ordered Hf0.5Ti0.5O2 [P2/c, #13], using the HfZrO4 cell parameters by HSE06 hybrid DFT -> computed direct gap Eg,dir 4.224 eV
ZrPd2Au [I4/mmm, #139], 5 GPa by r2SCAN meta-GGA -> density of states within about 0.2 eV of the Fermi energy 0.313 states/eV per atom, average Fermi velocity 6.154 10⁵ m/s
CsNa2BiBr6 [R3, #146] by DD-PBE0 -> computed band gap 5.5 eV
Zr3Zn [I4/mmm] by vdW-DF-C09 -> computed band gap 0.0 eV
Pd6Cu2AuZn3 [Cmmm, #65] by r2SCAN meta-GGA -> atomic volume 14 Å³ per atom
Ag2PbSeTe2 [Cmc21, #36] by PET-OMat-S (machine-learned potential) -> atomic volume 34 Å³ per atom
Ga2SSe2 [Imm2] by PET-MAD-S 1.6+D3(BJ) (machine-learned potential) -> Hill-averaged shear modulus GH 23.61 GPa, Hill Young's modulus EH 58.29 GPa, Poisson's ratio (Hill) 0.235, vL (polycrystal) 3.836 km s⁻¹, transverse wave speed cT in a polycrystalline solid 2.259 km s⁻¹, elastic Debye temperature θD 259.6 K
SrPb3Ga4O10 [P1, #1] by GGA-PBEsol -> calculated density 7.860 g/cm3, mean NN distance 2.030 Å, unit cell dimension a 5.616 Å, b-axis lattice constant 5.773 Å, unit-cell edge length c 8.488 Å, average distance from the Sr site to its 7 nearest neighbors 2.556 Å
CaSbO2Cl [P21/m, #11] by TASK -> electron band mass 0.91 mₑ
CaSnSe2 [P4/mmm, #123] by SevenNet-l3i5 (machine-learned potential) -> B0 44 GPa
ZrTiV4Mo6 [C2/m, #12] by HISS -> computed band gap 0.0 eV
LaAgTe [P4/nmm, #129], uniaxial strain ε = +1.5% along [100] by HSE06 hybrid DFT -> computed band gap 0.0 eV
zincblende cadmium(II) selenide by DFT-LDA -> atomic volume 27 Å³ per atom [measured: CdSe (P63mc): volume = 28.05 Å³/atom (diffraction)]
ordered Ga0.75Al0.25P [Pmm2, #25] by HSE06 hybrid DFT -> computed direct gap Eg,dir 2.319 eV
Ba2Se3 [I41md, #109] by SOGGA -> lowest ω_opt(Γ) (< 0 if imaginary) 32.87 cm⁻¹
ZrV5C6 [P4/mmm] by DFT-LDA (remark: doubtful: it includes the strain energy of another functional's geometry) -> enthalpy of formation -0.5 eV per atom